DFT results

MnFe2Pd2Ni7 [Pmm2], -1.6% uniaxial strain along [010] by PBE => lattice parameter along the a axis 3.648 angstrom, b-axis length 3.595 angstrom, length of lattice vector c 10.99 angstrom, crystallographic density Dx 9.104 g/cm³, mean nearest-neighbour (NN) spacing 2.528 angstrom, minimum first-shell distance around Fe 2.465 angstrom
ZrPtS4 [P2/m, monoclinic], -1% isotropic strain within the (100) plane by PBE+D3(BJ) => lattice parameter along the a axis 5.655 angstrom, b-axis length 3.573 angstrom, length of lattice vector c 5.771 angstrom, crystallographic density Dx 5.912 g/cm³, mean nearest-neighbour (NN) spacing 2.447 angstrom, minimum first-shell distance around S 2.418 angstrom
SnSiO4 [P2], -2.4% biaxial strain in the (100) plane by PBEsol => lattice parameter along the a axis 5.828 angstrom, b-axis length 5.144 angstrom, length of lattice vector c 8.197 angstrom, crystallographic density Dx 4.307 g/cm³, mean nearest-neighbour (NN) spacing 1.721 angstrom, minimum first-shell distance around Si 1.626 angstrom
MoW3S8 [Imm2], +0.8% biaxial strain in the (001) plane by PBE+D3(BJ) => lattice parameter along the a axis 3.178 angstrom, b-axis length 24.42 angstrom, length of lattice vector c 5.450 angstrom, crystallographic density Dx 7.099 g/cm³, mean nearest-neighbour (NN) spacing 2.403 angstrom, minimum first-shell distance around Mo 2.405 angstrom
ZnMn3O7 [R-3, rhombohedral], +2% isotropic strain within the (0001) plane by PBEsol => lattice parameter along the a axis 7.657 angstrom, length of lattice vector c 14.01 angstrom, crystallographic density Dx 4.791 g/cm³, mean nearest-neighbour (NN) spacing 1.888 angstrom, minimum first-shell distance around O 1.858 angstrom, longest O–neighbour distance in the first coordination sphere 1.978 angstrom [experimental value: unstrained ZnMn3O7 (R-3): a = 7.55, c = 14.22 Å (X-ray diffraction)]
Ga5P3As2 [R3m, rhombohedral] by PBE => lattice parameter along the a axis 3.960 angstrom, length of lattice vector c 48.52 angstrom, crystallographic density Dx 4.472 g/cm³, mean nearest-neighbour (NN) spacing 2.403 angstrom, minimum first-shell distance around P 2.384 angstrom, longest P–neighbour distance in the first coordination sphere 2.412 angstrom
CdTeMoO6 [P-421m, tetragonal], +2.4% isotropic strain within the (001) plane by PBE+D3(BJ) => lattice parameter along the a axis 5.425 angstrom, length of lattice vector c 8.922 angstrom, crystallographic density Dx 5.464 g/cm³, mean nearest-neighbour (NN) spacing 1.881 angstrom, minimum first-shell distance around Te 1.910 angstrom, longest Te–neighbour distance in the first coordination sphere 2.215 angstrom [experimental value: unstrained CdTeMoO6 (tetragonal, P-421m): density = 5.682 g/cm³ (calculated from X-ray cell); unstrained CdTeMoO6 (P-421m): a = 5.284, c = 9.059 Å (diffraction)]
KSrCoO3 [Cmce, orthorhombic] by PBE+U => lattice parameter along the a axis 5.690 angstrom, b-axis length 11.26 angstrom, length of lattice vector c 12.24 angstrom
TaWS2Se2 [P3m1, trigonal], +0.5% isotropic strain within the (0001) plane by r2SCAN+D3(BJ) => lattice parameter along the a axis 3.324 angstrom, length of lattice vector c 25.28 angstrom, crystallographic density Dx 8.059 g/cm³, mean nearest-neighbour (NN) spacing 2.493 angstrom, minimum first-shell distance around Se 2.543 angstrom, longest Se–neighbour distance in the first coordination sphere 2.580 angstrom
GdCo9In4 [I4/mcm, tetragonal] by PBE+U => lattice parameter along the a axis 8.464 angstrom, length of lattice vector c 12.05 angstrom
HfPtSe4 [P2/m], +1.5% biaxial strain in the (100) plane by PBE+D3(BJ) => lattice parameter along the a axis 5.790 angstrom, b-axis length 3.799 angstrom, length of lattice vector c 6.202 angstrom, crystallographic density Dx 8.398 g/cm³, mean nearest-neighbour (NN) spacing 2.581 angstrom, minimum first-shell distance around Hf 2.661 angstrom
PbMgFeH6 [F-43m] by PBEsol => lattice parameter along the a axis 6.894 angstrom, crystallographic density Dx 5.947 g/cm³, mean nearest-neighbour (NN) spacing 1.779 angstrom, minimum first-shell distance around H 1.590 angstrom, longest H–neighbour distance in the first coordination sphere 1.590 angstrom
Al4Se3S [P3m1, trigonal], -3% isotropic strain within the (0001) plane by PBE+D3(BJ) => lattice parameter along the a axis 3.574 angstrom, length of lattice vector c 16.36 angstrom, crystallographic density Dx 3.458 g/cm³, mean nearest-neighbour (NN) spacing 2.388 angstrom, minimum first-shell distance around S 2.318 angstrom, longest S–neighbour distance in the first coordination sphere 2.318 angstrom
Fe7Ni [Cmmm, orthorhombic] by PBEsol => lattice parameter along the a axis 5.600 angstrom, b-axis length 7.939 angstrom, length of lattice vector c 3.964 angstrom, crystallographic density Dx 8.472 g/cm³, mean nearest-neighbour (NN) spacing 2.421 angstrom
AgGaSiO4 [I212121, orthorhombic], 3 GPa by r²SCAN => lattice parameter along the a axis 6.273 angstrom, b-axis length 7.189 angstrom, length of lattice vector c 7.397 angstrom, crystallographic density Dx 5.369 g/cm³, mean nearest-neighbour (NN) spacing 1.759 angstrom, Ag-site bond length averaged over the 4 nearest neighbours 2.289 angstrom
Hf2ZrC2N [I4mm, tetragonal] by PBE => lattice parameter along the a axis 3.275 angstrom, length of lattice vector c 13.91 angstrom, crystallographic density Dx 10.83 g/cm³, mean nearest-neighbour (NN) spacing 2.294 angstrom
calcium iodide [Pnnm, orthorhombic], uniaxial [010] strain of -0.8% by PBEsol => lattice parameter along the a axis 7.039 angstrom, b-axis length 7.424 angstrom, length of lattice vector c 4.560 angstrom, crystallographic density Dx 4.096 g/cm³, mean nearest-neighbour (NN) spacing 3.089 angstrom, minimum first-shell distance around I 3.089 angstrom [experimental value: unstrained CaI2 (hexagonal, P-3m1): density = 3.96 g/cm³]
TiWC [P3m1, trigonal] by PBEsol => lattice parameter along the a axis 2.983 angstrom, length of lattice vector c 4.792 angstrom, crystallographic density Dx 10.96 g/cm³, mean nearest-neighbour (NN) spacing 2.104 angstrom
Zr3TiO8 [P-4m2, tetragonal] by PBEsol => lattice parameter along the a axis 3.537 angstrom, length of lattice vector c 10.32 angstrom, crystallographic density Dx 5.781 g/cm³, mean nearest-neighbour (NN) spacing 2.031 angstrom, minimum first-shell distance around O 1.987 angstrom, longest O–neighbour distance in the first coordination sphere 2.050 angstrom
TiMoS4 [P-6m2, hexagonal], uniaxial [1-100] strain of -1% by rev-vdW-DF2 => lattice parameter along the a axis 3.217 angstrom, length of lattice vector c 12.13 angstrom, crystallographic density Dx 4.129 g/cm³, mean nearest-neighbour (NN) spacing 2.413 angstrom, minimum first-shell distance around S 2.410 angstrom, longest S–neighbour distance in the first coordination sphere 2.425 angstrom
SbNbO4 [Pna21], -1% biaxial strain in the (001) plane by r²SCAN => lattice parameter along the a axis 5.511 angstrom, b-axis length 4.884 angstrom, length of lattice vector c 11.97 angstrom, crystallographic density Dx 5.744 g/cm³, mean nearest-neighbour (NN) spacing 1.920 angstrom, minimum first-shell distance around Sb 2.009 angstrom [experimental value: SbNbO4 (Pna21): a = 5.557, b = 4.932, c = 11.795 Å (diffraction, on the paper's own axes); unstrained SbNbO4 (stibiocolumbite, Pna21): density = 5.68 g/cm³ (calculated from unit cell, X-ray)]
inverse spinel magnesium gallate [Imma, orthorhombic] by PBEsol => lattice parameter along the a axis 5.826 angstrom, b-axis length 5.917 angstrom, length of lattice vector c 8.258 angstrom, crystallographic density Dx 5.315 g/cm³, mean nearest-neighbour (NN) spacing 1.912 angstrom, minimum first-shell distance around Mg 2.038 angstrom [experimental value: MgGa2O4 (spinel, Fd-3m): density = 5.298 g/cm³ (X-ray density)]
HfTi5Si6 [Pmmm, orthorhombic], 5 GPa by r²SCAN => lattice parameter along the a axis 3.653 angstrom, b-axis length 4.147 angstrom, length of lattice vector c 11.39 angstrom, crystallographic density Dx 5.642 g/cm³, mean nearest-neighbour (NN) spacing 2.618 angstrom, minimum first-shell distance around Ti 2.594 angstrom
Mn6AuGaC2 [P4/mmm, tetragonal] by PBE => lattice parameter along the a axis 3.915 angstrom, length of lattice vector c 7.763 angstrom, crystallographic density Dx 8.656 g/cm³, mean nearest-neighbour (NN) spacing 2.103 angstrom
In2AlP2As [P3m1] by PBE => lattice parameter along the a axis 4.151 angstrom, length of lattice vector c 10.22 angstrom, crystallographic density Dx 4.284 g/cm³, mean nearest-neighbour (NN) spacing 2.519 angstrom
Cs2Na2VO4 [C2/m] by PBE+U => lattice parameter along the a axis 12.03 angstrom, b-axis length 5.991 angstrom, length of lattice vector c 9.678 angstrom, conventional unit cell angle β 104.6 deg
In5Sb4Bi [Imm2, orthorhombic] by PBEsol => lattice parameter along the a axis 4.658 angstrom, b-axis length 23.20 angstrom, length of lattice vector c 6.536 angstrom, crystallographic density Dx 5.973 g/cm³, mean nearest-neighbour (NN) spacing 2.832 angstrom, minimum first-shell distance around In 2.824 angstrom
Ti3HfCP3 [R3m], -3% uniaxial strain along [0001] by PBE => lattice parameter along the a axis 3.457 angstrom, length of lattice vector c 33.78 angstrom, crystallographic density Dx 6.083 g/cm³, mean nearest-neighbour (NN) spacing 2.401 angstrom, minimum first-shell distance around P 2.442 angstrom, longest P–neighbour distance in the first coordination sphere 2.567 angstrom
Pb5Se4Te [C2/m], at 0.5 GPa by r²SCAN => lattice parameter along the a axis 14.60 angstrom, b-axis length 4.405 angstrom, length of lattice vector c 10.79 angstrom, crystallographic density Dx 8.132 g/cm³, mean nearest-neighbour (NN) spacing 3.081 angstrom
InGa3Te4 [P3m1], +2% biaxial strain in the (0001) plane by PBE+D3(BJ) => lattice parameter along the a axis 4.207 angstrom, length of lattice vector c 16.70 angstrom, crystallographic density Dx 5.413 g/cm³, mean nearest-neighbour (NN) spacing 2.641 angstrom, minimum first-shell distance around Ga 2.457 angstrom, longest Ga–neighbour distance in the first coordination sphere 2.722 angstrom
Ge2Sn3SiN8 [Pm, monoclinic], -1.5% isotropic strain within the (100) plane by r²SCAN => lattice parameter along the a axis 8.423 angstrom, b-axis length 3.168 angstrom, length of lattice vector c 8.309 angstrom, crystallographic density Dx 5.492 g/cm³, mean nearest-neighbour (NN) spacing 1.855 angstrom, minimum first-shell distance around N 1.728 angstrom
InGaAl2Se6 [R3, rhombohedral] by PBEsol => lattice parameter along the a axis 6.541 angstrom, length of lattice vector c 17.61 angstrom, crystallographic density Dx 5.439 g/cm³, mean nearest-neighbour (NN) spacing 2.544 angstrom, minimum first-shell distance around Se 2.527 angstrom, longest Se–neighbour distance in the first coordination sphere 2.820 angstrom